formula	symmetry	system	theory	calculated band gap [eV]	lab value
As1 In2 Sb1	Cm	ordered Cm structure	PBE+D4	0.00	InAs0.50Sb0.50 (alloy, zinc blende, F-43m): band gap 0.11 eV (film, 5 K, magneto-infrared transmission)